Computed values

KNaPtTe (Pmmn), (021) surface plane by r2SCAN meta-GGA → surface energy 0.36 J/m2
YSi₃O (P3̄m1), (0001) surface plane by r2SCAN meta-GGA → ionization energy 3.28 eV
Na₇ScSe₂ (R3̄m), spin-orbit: if heavy by r2SCAN meta-GGA → resistivity at 300 K of a square wire 8 nm wide in r2SCAN, with any correction for spin-orbit coupling 19.3 μΩ cm
SrCaF (P4/nmm) by r2SCAN meta-GGA → net magnetic moment 0.00 μB/atom
LiAlSiS₄ (I4̄) by r2SCAN+rVV10 → shear modulus 23 GPa, Young's modulus 57 GPa
Sr₂Zr₇O₁₆ (P3̄1m) by r2SCAN meta-GGA → net magnetic moment 0.00 μB/atom
Ti2Nb6B (Cmcm), (111) surface by GGA-PBEsol → work function 4.54 eV
Ba₃Sc₂Ir₂O₁₂ (Pn3̄m) by HSE06 hybrid DFT → computed least direct gap 1.23 eV
Sr₂CaGa₈ (Immm) by r2SCAN meta-GGA → density 5.16 g/cm³, energy above competing phases 5 meV/atom, cohesive energy 3.12 eV/atom, states at Fermi level 0.31 per eV per atom
Hg3TaW2S6 (P-62m) by r2SCAN+rVV10, with independent particles → film's extinction coefficient k at 193 nm 2.05, film's refractive index n at 193 nm 2.11, thickness for an optical density of 3 at 193 nm 51 nm
OsIr2Al2Ge5 (I4/mmm) by r2SCAN, from the optical spectrum → plasma energy of the free electrons 3.00 eV
potassium cadmium trichloride (KCdCl₃) (Pnma), gap: G0W0 by the Bethe-Salpeter equation (on r2SCAN's bands, from G0W0's gap) → computed photon energy of the first bright exciton (counted from G0W0's gap) 5.73 eV
ZrPdPb (F4̄3m) by r2SCAN meta-GGA → bulk modulus 115 GPa
Li₂MgNbO₂F₃ (Imm2) by r2SCAN meta-GGA → shear modulus 68 GPa, Young's modulus 169 GPa
ε-gallium selenide by optB86b-vdW → volume 24.9 Å³/atom; vs measured: volume 24.14 Å³/atom (diffraction)
FeGa (P4/mmm) by phonons alone in PBEsol, with the spins held in order, at 300 K → phonon-limited resistivity at 300 K 47.07 μΩ cm, phonon-limited mean free path of electrons at 300 K 5.0 nm
NdTa2O6 (Pmma) by r2SCAN meta-GGA (remark: 4f moments left out; the magnetic order is undecided) → largest atomic moment 0.09 μB, magnetisation 0.05 T, size of the spin polarisation at Fermi level 44 %, lead of parallel spins over the best other order 2 meV per magnetic atom
barium monoferrite (BaFe₂O₄) (Cmc2₁) by r2SCAN+U → volume 15.6 Å³/atom; vs measured: volume 15.47 Å³/atom (diffraction)
LaCu₂O₄ (Pmmm) by r2SCAN+U → shear modulus 43 GPa, Young's modulus 116 GPa
rhodium dioxide (RhO₂) (I4/m) by PBEsol, from the Fermi surface → mean plasma frequency 0.99 eV
TlAgBi₂Se₄ (R3̄m), (0001) surface plane by r2SCAN+rVV10 → surface energy 0.35 J/m2
β-sulfur trioxide, (001) surface plane by r2SCAN+rVV10 → surface energy 0.12 J/m2
GaAl(BO₃)₂ (P2/c) by r2SCAN meta-GGA → formation energy -2.44 eV/atom
Li₅Ir₄F (R3̄m) by r2SCAN+rVV10 → formation energy -0.79 eV/atom